First-principles data

When RbLiHfF6 (rubidium lithium hafnium fluoride) (Pnma) is calculated with DFT (r2SCAN), the volume is 15.7 Å3/atom.

We ran r²SCAN+rVV10 on RbCa2ScO4 (rubidium calcium scandium oxide) (Cmmm) and found that its volume is 14.1 Å3/atom.

When TiGe (titanium germanide) (Pnma) (without spin polarization) is calculated with r²SCAN+rVV10, the volume is 15.8 Å3/atom.

We ran r²SCAN+rVV10 on intermetallic La2Bi (I4/mmm) and found that its volume is 33.8 Å3/atom.

We ran DFT (r2SCAN) on scheelite-type F4LiSc and found that its volume is 10.3 Å3/atom.

We ran DFT (r2SCAN) on Ti3Mn3BP2 (P-62m) and found that its volume is 12.2 Å3/atom.

When ZrCl4 (zirconium chloride) (I41/amd) is calculated with r²SCAN+D4, the volume is 22.7 Å3/atom. In experiments on ZrCl4 (P2/c), the volume is 27.82 Å³/atom (diffraction).

We ran DFT (r2SCAN) on CuZn2GaTe4 (I-42m) and found that its volume is 27.9 Å3/atom.